| Formula | Symmetry | System | Theory | Remark | Result | experiment |
|---|---|---|---|---|---|---|
| orthorhombic ordered Ta0.5Nb0.5N | Imm2 | biaxially strained by -3% in the (100) plane | PET-OMAD-S (machine-learned potential) | - | volume per atom 10.2 Å³/atom | - |
| tetragonal Cs3CoBr5 | I4/mcm | biaxially strained by +2% in the (001) plane | HSE06 | - | calculated bandgap energy 4.21 eV | - |
| monoclinic TaWMo2N2 | P21/m | +1.5% uniaxial deformation along [100] | PBEsol | - | largest W–ligand distance in the first coordination shell 2.209 Å; average lateral strain -0.473 % | - |
| As2O3 | - | 2D slab | PBE | - | CBM depth below vacuum 2.30 eV | - |
| 3C-SiC | - | biaxially strained by -3% in the (001) plane | non-SCC DFTB (tight binding) | - | volume per atom 10.1 Å³/atom | unstrained SiC (F-43m): volume 10.35 Å³/atom (diffraction) |
| cubic WSi2 | Fm-3m | - | WC | - | ΔEf 0.48 eV per atom | WSi2 (I4/mmm): formation enthalpy -22.2 kcal/mol (298 K) |
| rhombohedral CoAuIn4 | R-3m | - | PBE | - | lattice parameter a 4.535 Å; c 22.51 Å; crystal density 8.884 g/cm3; avg. NN distance rNN 2.691 Å; shortest In nearest-neighbour distance 2.615 Å; largest In–ligand distance in the first coordination shell 3.216 Å | - |
| orthorhombic Tl2Ga2SeTe3 | Pmm2 | under 4.5 GPa pressure | PBE+D3(BJ) | - | density of states within about 0.2 eV of the Fermi energy 0.422 states/eV per atom | - |
| cubic VSe | Fm-3m | - | WC | not the ground state | elastic constant C12 29.76 GPa; elastic constant C44 3.79 GPa; maximum spin magnetic moment on a single atom 2.356 μ_B; ν (Hill average) 0.388 | - |
| hexagonal ZrTi5 | P-6m2 | +3% uniaxial deformation along [11-20] | EAM (force field) | - | volume per atom 18.9 Å³/atom | - |
| tetragonal GdAuAl3 | I4mm | - | PBEsol | - | volume per atom 19.4 Å³/atom | - |
| tetragonal Zr2TiMoN4 | I-4m2 | biaxially strained by -2% in the (001) plane | PBEsol | - | volume per atom 10.4 Å³/atom | - |
| monoclinic AlB4P5 | Cm | - | PBE | doubtful | hole eff. mass (directional harmonic avg.) 0.352 mₑ | - |
| trigonal MoSeS | P-3m1 | - | revTPSS | doubtful: it includes the strain energy of another functional's geometry | ΔEf -0.79 eV per atom | - |
| cubic K2ScBO4 | F-43m | - | r2SCAN | - | calculated bandgap energy 3.62 eV | - |
| tetragonal CuNiSn | I4/mmm | - | PET-OMat-S (machine-learned potential) | - | volume per atom 15.0 Å³/atom | - |